Simulation summary

At the PBE+D3(BJ) level, Bi1 S2 Sb3 Te4 (Cm, no. 8) shows a lattice constant a of 19.52 Å, a lattice constant b of 4.173 Å, a lattice constant c of 7.219 Å, a density of 6.546 g/cm³, a mean distance to the nearest neighbour of 2.890 Å and a β of the conventional cell of 97.67 °.
According to r²SCAN, InGaTeSe (P2/m) (+1.6% uniaxial strain along [001]) has a lattice constant a of 7.156 Å, a lattice constant b of 4.156 Å, a lattice constant c of 10.50 Å, a density of 6.238 g/cm³, a mean distance to the nearest neighbour of 2.878 Å and a shortest distance from Se to its first shell of neighbours of 2.825 Å.
At the GGA-PBEsol level, Al1 C2 Sc1 Zn1 (P-4m2, no. 115) (at a pressure of 12 GPa) shows a lattice constant a of 3.562 Å, a lattice constant c of 4.798 Å, a density of 4.401 g/cm³, a mean distance to the nearest neighbour of 2.146 Å, a shortest distance from Al to its first shell of neighbours of 2.140 Å and a longest distance from Al to its first shell of neighbours of 2.399 Å.
Experimentally, Ti3Sn (Cmcm) has a = 5.87, b = 10.37, c = 4.76 Å (93 K, powder X-ray diffraction, on the paper's own axes). Experimentally, unstrained Ti3Sn (P63/mmc) has a density of 6 g/cm³. At the GGA-PBE level, orthorhombic Ti3Sn (+1% equibiaxial strain in (010)) shows a lattice constant a of 5.830 Å, a lattice constant b of 10.39 Å, a lattice constant c of 4.794 Å, a density of 6.000 g/cm³, a mean distance to the nearest neighbour of 2.867 Å and a shortest distance from Ti to its first shell of neighbours of 2.825 Å.